AgScSnO<sub>4</sub> (I-4, no. 82)
functional: WC
remark: doubtful
hole effective mass (harmonic mean over directions): 4.164 m₀

Mg3Cd2Se5 (I-4m2), on the lattice of Mg3Hg2Se5
functional: HSE06
theoretical direct gap E<sub>g</sub>,dir: 2.446 eV

MgIn2P2 (R-3m)
functional: PBEsol
single-crystal elastic constant C33: 125.1 GPa
single-crystal elastic constant C44: 24.68 GPa
ν<sub>H</sub>: 0.279
v<sub>L</sub> (polycrystal): 4.724 km s⁻¹
shear sound speed (polycrystalline): 2.617 km s⁻¹
θ<sub>D</sub>^el: 307.8 K

TiAg<sub>3</sub> (P6<sub>3</sub>/mmc, no. 194)
functional: r2SCAN
density of states within about 0.4 eV of the Fermi energy: 0.810 states/eV per atom
spin polarization P close to the Fermi level: 37.33 %
maximum zone-centre vibrational frequency of the computational cell: 203.8 1/cm
maximum spin magnetic moment on a single atom: 1.247 μB
mixing energy relative to Ti and Ag in the P63/mmc structure: 137.6 meV/atom

α-Sn (Fd-3m)
functional: r²SCAN+rVV10
atomic volume: 34.9 Å³/atom
expt.: volume 34.19 Å³/atom (diffraction)

Ga<sub>2</sub>SbBi (P-4m2, no. 115)
functional: r2SCAN
single-crystal elastic constant C44: 34.84 GPa
ν<sub>H</sub>: 0.253
v<sub>L</sub> (polycrystal): 3.635 km s⁻¹
shear sound speed (polycrystalline): 2.090 km s⁻¹
θ<sub>D</sub>^el: 221.5 K

CuInS<sub>2</sub> (copper indium sulfide) (Pmn2<sub>1</sub>, no. 31)
functional: LDA
theoretical band gap E<sub>g</sub>: 0.00 eV
expt.: CuInS2 (chalcopyrite, I-42d): band gap 1.55 eV (single crystal, optical absorption)

WMoS3Se (P3m1), +3.6% uniaxial strain along [0001]
functional: r²SCAN+D3(BJ)
theoretical direct gap E<sub>g</sub>,dir: 1.142 eV

SrCdBiF (P4/nmm, no. 129), -2% uniaxial strain parallel to [110]
functional: PET-OMat-S (machine-learned potential)
frequency of the lowest Γ-point optical mode (negative values denote imaginary frequencies): 42.00 1/cm

Pb<sub>3</sub>GeO<sub>4</sub> (I4mm, no. 107)
functional: mBJ
theoretical direct gap E<sub>g</sub>,dir: 2.441 eV

YCuMg<sub>5</sub> (P4/mmm, no. 123)
functional: r2SCAN
formation energy per atom: -0.04 eV atom⁻¹

MgPb<sub>2</sub>Sn<sub>2</sub>Te<sub>5</sub> (Imm2, no. 44)
functional: SevenNet-l3i5 (machine-learned potential)
remark: without LO-TO splitting
highest-frequency Γ mode without LO–TO splitting: 175 1/cm

MgBeCd<sub>4</sub>Se<sub>2</sub>Te<sub>4</sub> (C2, no. 5)
functional: PET-MAD-S 1.6 (machine-learned potential)
atomic volume: 30.2 Å³/atom

Ba<sub>3</sub>GeO<sub>5</sub> (P-43m, no. 215)
functional: BLYP
formation energy per atom: -2.54 eV atom⁻¹

CuZn<sub>2</sub>Al (I-4m2, no. 119)
functional: PET-OMat-S (machine-learned potential)
polycrystalline shear modulus in the Voigt-Reuss-Hill approximation: 11.28 GPa
polycrystalline Young's modulus (Hill): 32.50 GPa
single-crystal elastic constant C11: 133.8 GPa
single-crystal elastic constant C12: 72.43 GPa
single-crystal elastic constant C13: 72.09 GPa
single-crystal elastic constant C33: 124.1 GPa

Ga4Bi3As (R3m)
functional: r²SCAN+D3(BJ)-ATM
density of states within about 0.2 eV of the Fermi energy: 0.076 states/eV per atom

In<sub>2</sub>NAs (R3m, no. 160)
functional: r2SCAN
remark: doubtful
room-temperature resistivity: 74.0 uOhm cm

Rb2YbCl4 (I4/mmm)
functional: DD-RSH-CAM+SOC
theoretical direct gap E<sub>g</sub>,dir: 6.615 eV

YVO4 (I41/amd)
functional: WC
theoretical direct gap E<sub>g</sub>,dir: 2.892 eV
expt.: band gap 3.5 eV

MoW<sub>3</sub>N<sub>8</sub> (P-6m2, no. 187)
functional: HSE06
shear sound speed (polycrystalline): 4.749 km s⁻¹
θ<sub>D</sub>^el: 743.8 K

MgLa3N (Pm-3m)
functional: TM
atomic volume: 27.2 Å³/atom

GaInB3As5 (Cm)
functional: r2SCAN
average nearest-neighbor distance around B (CN = 4): 2.137 angstrom
average nearest-neighbor distance around In (CN = 4): 2.562 angstrom

MgSc<sub>2</sub>Hf (Cmmm, no. 65)
functional: optB86b-vdW
density of states within about 0.4 eV of the Fermi energy: 1.095 states/eV per atom

LiRuF6 (R-3)
functional: r2SCAN
atomic volume: 12.3 Å³/atom